r²SCAN+rVV10 run on GdZrF7 (P21, no. 4) finished: cell volume per atom = 15.5 Å^3/atom
r²SCAN+rVV10 run on Ni5Si (Cmmm, no. 65) finished: cell volume per atom = 10.4 Å^3/atom
DFT-r2SCAN run on Hf6Fe16Si7 (Fm-3m, no. 225) finished: cell volume per atom = 13.3 Å^3/atom
DFT-r2SCAN run on ThNiSi3 (Cmmm, no. 65) finished: cell volume per atom = 17.4 Å^3/atom
DFT-HSE06 run on PdP2 (C2/c, no. 15) finished: cell volume per atom = 16.7 Å^3/atom
r²SCAN+U run on FeP4O11 (P-1) finished: cell volume per atom = 12.8 Å^3/atom; vs experimental value: volume = 12.67 Å³/atom (293 K, diffraction)
DFT-r2SCAN run on CuBSeS (Cc, no. 9) finished: cell volume per atom = 15.4 Å^3/atom
DFT-r2SCAN run on HfWTc2 (Fm-3m) finished: cell volume per atom = 16.0 Å^3/atom
DFT-r2SCAN run on Sm2MgRh2 (Immm, no. 71) finished: cell volume per atom = 21.6 Å^3/atom
BEEF-vdW run on Zr4Ir (I4/m) finished: cell volume per atom = 21.0 Å^3/atom
r²SCAN+rVV10 run on Y2O2Te (I4/mmm, no. 139) finished: cell volume per atom = 18.9 Å^3/atom
DFT-r2SCAN run on BaPb (Cmcm) finished: cell volume per atom = 41.8 Å^3/atom
DFT-r2SCAN run on Ho3Pd4Ge4 (Immm, no. 71) finished: cell volume per atom = 18.4 Å^3/atom; vs experimental value: volume = 17.97 Å³/atom (diffraction)
r²SCAN+rVV10 run on Sc2SiSe (Cmcm, no. 63) finished: cell volume per atom = 19.0 Å^3/atom
r²SCAN+D4 run on Bi2Ge2S5 (P-3m1, no. 164) finished: cell volume per atom = 23.6 Å^3/atom
DFT-r2SCAN run on Nb2Co3Si Laves phase finished: cell volume per atom = 12.6 Å^3/atom
DFT-r2SCAN run on CsNaS (P4/nmm, no. 129) finished: cell volume per atom = 30.3 Å^3/atom; vs experimental value: volume = 30.43 Å³/atom (diffraction)
DFT-r2SCAN run on BaMgPF (P4/nmm, no. 129) finished: cell volume per atom = 22.2 Å^3/atom
r²SCAN+U run on SrLaMnTaO6 (Pc, no. 7) finished: cell volume per atom = 13.3 Å^3/atom
DFT-r2SCAN run on Fe6CoSi (R-3m) finished: cell volume per atom = 11.5 Å^3/atom
DFT-r2SCAN run on Sc3Tc (P63/mmc, no. 194) finished: cell volume per atom = 19.9 Å^3/atom
DFT-r2SCAN run on Pd5Au2Sn (I4/mmm, no. 139) finished: cell volume per atom = 16.1 Å^3/atom
DFT-r2SCAN run on Fe7Ni2 (P-3m1, no. 164) finished: cell volume per atom = 11.6 Å^3/atom
DFT-r2SCAN run on ErCr4Al8 (I4/mmm, no. 139) finished: cell volume per atom = 16.1 Å^3/atom
DFT-r2SCAN run on LiCr(CO3)2 (R-3, no. 148) finished: cell volume per atom = 9.0 Å^3/atom
DFT-r2SCAN run on Li6RhIn (Amm2, no. 38) finished: cell volume per atom = 16.3 Å^3/atom
DFT-r2SCAN run on Ca6Au5 (Immm, no. 71) finished: cell volume per atom = 25.5 Å^3/atom
DFT-r2SCAN run on BaY2Si2O7F2 (P-1, no. 2) finished: cell volume per atom = 13.4 Å^3/atom; vs experimental value: volume = 13.37 Å³/atom (293 K, diffraction)
DFT-r2SCAN run on Y2PS (R-3m, no. 166) finished: cell volume per atom = 22.1 Å^3/atom
DFT-r2SCAN run on Ti3MoGa2 (Cmmm) finished: cell volume per atom = 15.6 Å^3/atom
DFT-r2SCAN run on MgTi4N5 (Immm, no. 71) finished: cell volume per atom = 9.5 Å^3/atom
DFT-r2SCAN run on NaGaSi2O6 (C2/c) finished: cell volume per atom = 10.4 Å^3/atom; vs experimental value: volume = 10.40 Å³/atom (145 K, diffraction)